AgInGa4Te8 [C2] by r2SCAN+rVV10 and r2SCAN -> C11 58.9 GPa, C12 28.2 GPa, C13 12.3 GPa, C22 50.0 GPa, C23 27.8 GPa, C33 58.6 GPa
cinnabar (mercury(II) sulfide) by r2SCAN+rVV10 and r2SCAN -> C11 41.6 GPa, C12 11.0 GPa, C13 17.9 GPa, C33 51.7 GPa, C44 19.6 GPa, C14 9.6 GPa; vs lab value: C11 = 35 GPa (α, 300 K), C12 = 7.02 GPa (cinnabar, single crystal), C13 = 8.66 GPa (α (cinnabar), single crystal, constant electric field), C33 = 48.6 GPa (α, 300 K), C44 = 21.4 GPa (α (cinnabar), single crystal, constant electric field)
GaAl2As3 [Cc] by r2SCAN -> C11 144 GPa, C12 45.1 GPa, C13 35.8 GPa, C22 144 GPa, C23 36.0 GPa, C33 153 GPa
MgHfWO6 [P4_2nm] by r2SCAN -> C11 250 GPa, C12 163 GPa, C13 116 GPa, C33 393 GPa, C44 89.7 GPa, C66 180 GPa
RhSbTe [P213] by r2SCAN -> C11 236 GPa, C12 52.5 GPa, C44 62.1 GPa
IrPS [P2_13] by r2SCAN -> C11 459 GPa, C12 77.8 GPa, C44 112 GPa
Ag2CdSnSe2S2 [Fmm2] by r2SCAN+rVV10 and r2SCAN -> C11 77.7 GPa, C12 38.4 GPa, C13 49.0 GPa, C22 84.8 GPa, C23 53.8 GPa, C33 69.0 GPa
ordered Mg0.5Zn0.5SiAs2 [I-4] by r2SCAN -> C11 110 GPa, C12 49.5 GPa, C13 55.4 GPa, C33 99.0 GPa, C44 52.5 GPa, C66 47.3 GPa
ZnAlON [Pca2_1] by r2SCAN -> C44 55.7 GPa, C55 61.3 GPa, C66 64.4 GPa
Mg(IO3)2 [P21] by r2SCAN -> C44 30.1 GPa, C55 36.9 GPa, C66 17.7 GPa, C15 0.2 GPa, C25 -0.3 GPa, C35 -1.4 GPa
ZrV3O9 [Cc] by r2SCAN+U and HSE06 -> C44 15.8 GPa, C55 33.4 GPa, C66 33.7 GPa, C15 -6.4 GPa, C25 5.6 GPa, C35 9.9 GPa
Ca2LaRuO6 [Pc] by r2SCAN and HSE06 -> C44 67.8 GPa, C55 54.3 GPa, C66 75.5 GPa, C15 -2.1 GPa, C25 14.7 GPa, C35 -14.1 GPa
BeGeN2 [Pna2_1] by r2SCAN -> C44 138 GPa, C55 133 GPa, C66 161 GPa
K2SrCdSb2 [Pmc2_1] by r2SCAN+rVV10 and r2SCAN -> C11 56.6 GPa, C12 19.7 GPa, C13 16.7 GPa, C22 49.3 GPa, C23 13.7 GPa, C33 42.8 GPa
AgMgPO4 [I-4] by r2SCAN -> C11 103 GPa, C12 54.9 GPa, C13 66.5 GPa, C33 89.6 GPa, C44 20.5 GPa, C66 20.8 GPa
GaOF [P41212] by r2SCAN -> C11 82.9 GPa, C12 66.5 GPa, C13 125 GPa, C33 350 GPa, C44 57.4 GPa, C66 23.2 GPa
ZnInGaSe2S2 [C2] by r2SCAN -> C11 80.8 GPa, C12 34.3 GPa, C13 13.0 GPa, C22 61.4 GPa, C23 34.5 GPa, C33 71.8 GPa
ordered ZnSn0.5Si0.5As2 [I-42m] by r2SCAN -> C11 107 GPa, C12 51.5 GPa, C13 51.2 GPa, C33 107 GPa, C44 53.4 GPa, C66 55.0 GPa
ordered Sr0.25Ca0.75VO3 [Pm] by r2SCAN+U and HSE06 -> C46 -0.8 GPa
ordered ZnSiAs1.5P0.5 [C2] by r2SCAN -> C11 149 GPa, C12 57.7 GPa, C13 37.8 GPa, C22 129 GPa, C23 56.1 GPa, C33 149 GPa
cubic boron monoarsenide by r2SCAN -> C11 289 GPa, C12 67.1 GPa, C44 157 GPa; vs lab value: C11 = 285 GPa (cubic, single crystal, 298 K), C12 = 79.5 GPa (cubic, single crystal, 298 K), C44 = 149 GPa (zinc blende, single crystal, 300 K, picosecond ultrasonics with literature bulk modulus)
manganese silicon nitride (MnSiN2) [Pna2_1] by r2SCAN and HSE06 -> C11 315 GPa, C12 131 GPa, C13 107 GPa, C22 319 GPa, C23 134 GPa, C33 365 GPa
dipotassium tetrabromozincate (K2ZnBr4) [P2_1] by r2SCAN+rVV10 and r2SCAN -> C44 7.0 GPa, C55 9.3 GPa, C66 4.8 GPa, C15 -5.8 GPa, C25 0.3 GPa, C35 4.5 GPa
MgInAlSe4 [I-4] by r2SCAN+rVV10 and r2SCAN -> C16 0.5 GPa